Task: estimate the DFT (PBE) result for SiGe in P63/mmc.
Answer: longitudinal speed of sound in a polycrystal 4.869 km/s, transverse speed of sound in a polycrystal 2.447 km/s and elastic Debye temperature 308.5 K

Task: estimate the PET-OMAD-S (machine-learned potential) result for MoW2O9 in Cmmm.
Answer: bulk modulus 173 GPa

Task: estimate the SevenNet-l3i5 (machine-learned potential) result for MgBaAs in I4/mmm.
Answer: volume 33.4 Å³/atom

Q: What does DFT (PBE) give for InSc3N4 in R-3m (-0.8% biaxial strain in the (0001) plane)?
A: The computed band gap is 0.62 eV.

Task: estimate the MACE-MPA-0 (machine-learned potential) result for K2Si4O9 in P-1 (-1.6% uniaxial strain along [100]).
Answer: energy relative to the unstrained cell 0.770 meV/atom and uniaxial stress, positive in tension -0.944 GPa

Task: estimate the revPBE+D3(BJ) result for Sn3C2Ge in P3m1 (-1.2% biaxial strain in the (0001) plane).
Answer: density of states within about 0.4 eV of the Fermi level 0.177 states/eV per atom and mean in-plane stress, positive in tension -2.050 GPa

Q: What does DFT-LDA give for Sc5Y2N7 in R-3m (+1% biaxial strain in the (0001) plane)?
A: The density of states within about 0.4 eV of the Fermi level is 0.047 states/eV per atom, the energy relative to the unstrained cell is 3.196 meV/atom and the mean in-plane stress, positive in tension is 4.484 GPa.

Task: estimate the DFT (PBE) result for HfNbN2 in P-6m2 (at 5 GPa).
Answer: volume 11.0 Å³/atom

Task: estimate the PET-MAD-S 1.6 (machine-learned potential) result for Nb4C3N in Pm-3m.
Answer: formation energy -0.80 eV/atom

Task: estimate the r2SCAN meta-GGA result for PtZrSi in Pnma (+5.4% shear strain between [001] and [010]).
Answer: energy relative to the unstrained cell 17.64 meV/atom and shear stress 6.395 GPa

Task: estimate the PW91 result for SrCaTa2O6 in P4/mmm.
Answer: density of states within about 0.2 eV of the Fermi level 0.245 states/eV per atom

Q: What does DFT (PBE) give for Ga4Al2P3Sb3 in P-4m2?
A: The computed smallest direct gap is 0.240 eV.

Q: What does DFT (PBE) give for rock-salt ScP in Fm-3m?
A: The density of states within about 0.2 eV of the Fermi level is 0.127 states/eV per atom.

Task: estimate the DFT (PBEsol) result for Nb2Ti3CN4 in R3m.
Answer: lattice constant a 3.017 Å, lattice constant c 37.70 Å, density 6.662 g/cm³, mean distance to the nearest neighbour 2.136 Å, shortest distance from N to its first shell of neighbours 2.096 Å and longest distance from N to its first shell of neighbours 2.194 Å

Q: What does DFT (PBEsol) give for Ga3Pt2 in P-3m1?
A: The formation energy is -0.63 eV/atom.

Task: estimate the DFT (PBE) result for In2NSb in P4/mmm.
Answer: formation energy 0.81 eV/atom

Task: estimate the DFT-LDA result for GaIn3Te2Se2 in Cm (-0.5% uniaxial strain along [100]).
Answer: volume 30.3 Å³/atom

Q: What does DFT (PBEsol) give for Cu3CdO4 in Pm (at 5 GPa)?
A: The lattice constant a is 5.122 Å, the lattice constant b is 3.295 Å, the lattice constant c is 5.448 Å, the density is 6.706 g/cm³, the mean distance to the nearest neighbour is 1.918 Å and the shortest distance from O to its first shell of neighbours is 1.842 Å.

Task: estimate the PBE0 result for InP (-1% uniaxial strain along [110]).
Answer: computed band gap 1.98 eV
Experimentally, unstrained InP (cubic (-43m), F-43m) has a band gap of 1.35 eV.

Task: estimate the r2SCAN meta-GGA result for Pb2STe in C2 (remark: doubtful: it includes the strain energy of another functional's geometry).
Answer: energy relative to the C2/m order 2.580 meV/atom

Task: estimate the PET-MAD-S 1.6 (machine-learned potential) result for Au4NF in P-43m (at 10 GPa).
Answer: lowest optical phonon at the zone centre (negative if imaginary) 17.09 cm⁻¹

Q: What does PBE+D3(BJ) give for CdCl2 in R-3m (+2% biaxial strain in the (0001) plane, other dimensions held)?
A: The mean distance to the nearest neighbour is 2.674 Å, the shortest distance from Cl to its first shell of neighbours is 2.674 Å and the longest distance from Cl to its first shell of neighbours is 2.674 Å.

Task: estimate the PET-OMat-S (machine-learned potential) result for HgGe4S5 in I4/mmm.
Answer: formation energy -0.17 eV/atom

Task: estimate the SevenNet-0 (machine-learned potential) result for Ta3LaPb3O12 in R3m.
Answer: lowest optical phonon at the zone centre (negative if imaginary) -159.9 cm⁻¹

Q: What does optB88-vdW give for Re2V2TaSc in Imm2 (+3.38% shear strain between [001] and [010])?
A: The density of states within about 0.2 eV of the Fermi level is 0.490 states/eV per atom, the energy relative to the unstrained cell is 4.769 meV/atom and the shear stress is 2.795 GPa.

Q: What does SCAN give for CdPbSSe in P3m1 (+1% uniaxial strain along [11-20])?
A: The computed smallest direct gap is 1.107 eV.

Q: What does r2SCAN meta-GGA give for Al2ZrO5 in Cmcm (+3% biaxial strain in the (001) plane, other dimensions held)?
A: The hole mass (harmonic mean over directions) is 1.114 m_e, the energy relative to the unstrained cell is 26.15 meV/atom and the mean in-plane stress, positive in tension is 11.74 GPa.

Q: What does DFT (PBE) give for VTaC2 in R-3m (+0.75% uniaxial strain along [0001])?
A: The density of states within about 0.2 eV of the Fermi level is 0.414 states/eV per atom, the mean Fermi velocity is 4.823 10⁵ m/s, the energy relative to the unstrained cell is 0.833 meV/atom and the uniaxial stress, positive in tension is 3.591 GPa.

Q: What does DFT-LDA give for TiSiC2 in P3m1 (+3% biaxial strain in the (0001) plane)?
A: The mean electron effective mass is 0.82 m_e.

Task: estimate the DFT (PBEsol) result for Co8Si3Ge in Pm (-3% uniaxial strain along [010]).
Answer: volume 10.4 Å³/atom

Task: estimate the r2SCAN meta-GGA result for YNbO4 in P21/c (-1.2% biaxial strain in the (001) plane).
Answer: volume 12.9 Å³/atom
In experiments on unstrained YNbO4 (C2/c), the volume is 12.22 Å³/atom (diffraction).

Q: What does DFT (PBE) give for Ta3CaPb2O9 in P4/mmm?
A: The density of states within about 0.4 eV of the Fermi level is 0.352 states/eV per atom.